Computed values

Formula & Space group & Case & Method & Remark & Result & lab value \\
\hline
MgCd2Se3 & Imm2 & - & HSE & - & theoretical widest gap in the density of states around EF 2.214 eV; theoretical highest occupied to lowest unoccupied eigenvalue gap 2.214 eV & - \\
BaO3Zr & I4/mcm & - & DD-r2SCANH & - & theoretical widest gap in the density of states around EF 5.611 eV; theoretical highest occupied to lowest unoccupied eigenvalue gap 5.611 eV & BaO3Zr (Pm-3m): band gap 5.02 eV (powder, diffuse reflectance) \\
Ni2O7V2 & C2/m & - & HSE & - & theoretical widest gap in the density of states around EF 3.232 eV; theoretical highest occupied to lowest unoccupied eigenvalue gap 3.232 eV; largest atomic spin magnetic moment 1.757 Bohr magnetons & - \\
Pt3S4Se4Sn & P3m1 & neutral Sn-on-Pt antisite defect (site 2 of 3), supercell size: 36 atoms & sX-LDA & - & theoretical widest gap in the density of states around EF 0.292 eV; theoretical highest occupied to lowest unoccupied eigenvalue gap 0.292 eV & - \\
2H-YCuO2 & P63/mmc & Zn substituting for Cu, 1 in 8 & DD-r2SCANH & - & theoretical widest gap in the density of states around EF 2.243 eV; total magnetic moment per cell 1 Bohr magnetons; largest atomic spin magnetic moment 0.185 Bohr magnetons & undoped YCuO2 (phase not stated): optical gap 3.5 eV \\
HInTe & P1 & Ge substituting for In (site 2 of 2), 1 out of 8 & HSE06+D3(BJ) & - & theoretical widest gap in the density of states around EF 0.720 eV; theoretical highest occupied to lowest unoccupied eigenvalue gap 0.000 eV & - \\
β-B4FeO7 & - & Al substituting for Fe, 1 out of 4 & HSE12 & doubtful & theoretical widest gap in the density of states around EF 1.676 eV & - \\
GaSe & - & neutral Ga-on-Se antisite defect in a sheet, supercell size: 36 atoms & LDA & - & theoretical widest gap in the density of states around EF 0.808 eV; theoretical highest occupied to lowest unoccupied eigenvalue gap 0.000 eV & - \\
titanite-type AlCaFO4Si & - & In substituting for Si, 1 out of 4 & TPSSh & - & theoretical widest gap in the density of states around EF 4.193 eV; theoretical highest occupied to lowest unoccupied eigenvalue gap 1.303 eV; total magnetic moment per cell 1 Bohr magnetons; largest atomic spin magnetic moment 0.381 Bohr magnetons & - \\
GaInS3 & P61 & Cl substituting for S (site 2 of 3), 1 out of 18 & HISS & - & theoretical widest gap in the density of states around EF 1.954 eV; theoretical highest occupied to lowest unoccupied eigenvalue gap 0.829 eV; total magnetic moment per cell 1 Bohr magnetons; largest atomic spin magnetic moment 0.303 Bohr magnetons & undoped GaInS3 (P61): band gap 2.73 eV (imaging spectroscopic ellipsometry) \\
Cd5HgMg2Te8 & Cm & neutral Hg-on-Te antisite defect (site 1 of 6), supercell size: 32 atoms & M06-SX & doubtful: the k-points may have missed a band edge, or a crossing of bands & theoretical widest gap in the density of states around EF 0.315 eV; theoretical highest occupied to lowest unoccupied eigenvalue gap 0.315 eV & - \\
alpha-MoO3 & Pnma & V substituting for Mo, 12.5% V & r2SCAN+rVV10 & doubtful & theoretical widest gap in the density of states around EF 0.365 eV & undoped MoO3 (orthorhombic layered, Pnma): band gap 3.0 eV \\
CK & I41/acd & Si substituting for C, 1 out of 16 & Hartree-Fock & - & theoretical widest gap in the density of states around EF 8.639 eV; theoretical highest occupied to lowest unoccupied eigenvalue gap 8.639 eV & - \\
As2Cs2HgK2 & R-3m & neutral As monovacancy, supercell size: 28 atoms & PBE0 & doubtful: the k-mesh, or the interpolation on it, may be too coarse & theoretical widest gap in the density of states around EF 1.138 eV; total magnetic moment per cell 1 Bohr magnetons; largest atomic spin magnetic moment 0.040 Bohr magnetons & - \\
Ge6TeSe5 & Cm & neutral He interstitial, 36-atom cell & HSE06@PBE & - & theoretical widest gap in the density of states around EF 0.758 eV; theoretical highest occupied to lowest unoccupied eigenvalue gap 0.758 eV & - \\
Cs2CoSiO4 & Cmc21 & V substituting for Si, 1 in 4 & HSE & - & theoretical widest gap in the density of states around EF 2.071 eV; theoretical highest occupied to lowest unoccupied eigenvalue gap 2.071 eV; total magnetic moment per cell 11 Bohr magnetons; largest atomic spin magnetic moment 2.429 Bohr magnetons & - \\